formula, space group, case, theory, result, lab value
cubic N4NbZr3, "Pm-3m, cubic", -, DFT (PBEsol), density of states N(E) averaged over approximately EF ± 0.4 eV 0.406 states/eV per atom, -
tetragonal BGeLiO4, "I-4, tetragonal", "Mg_Li, under -1.2% of biaxial strain in the (001) plane, 1 in 8", DFT-LDA, theoretical largest energy gap near the Fermi level 4.318 eV; theoretical ε(lowest unoccupied) − ε(highest occupied) 0.000 eV, -
orthorhombic S2W, "Pmn21, orthorhombic", "two-dimensional (2D) nanosheet, 2 layers", PW91, work function Φ 5.7 eV, "S2W (P63/mmc): work function = 4.9 eV (monolayer, doped)"
trigonal ordered WS1.25Se0.75, "P3m1, trigonal", "N_S (site 4 of 5), 1 in 15", PBE+D3(BJ), substitution energy 1.8 eV, -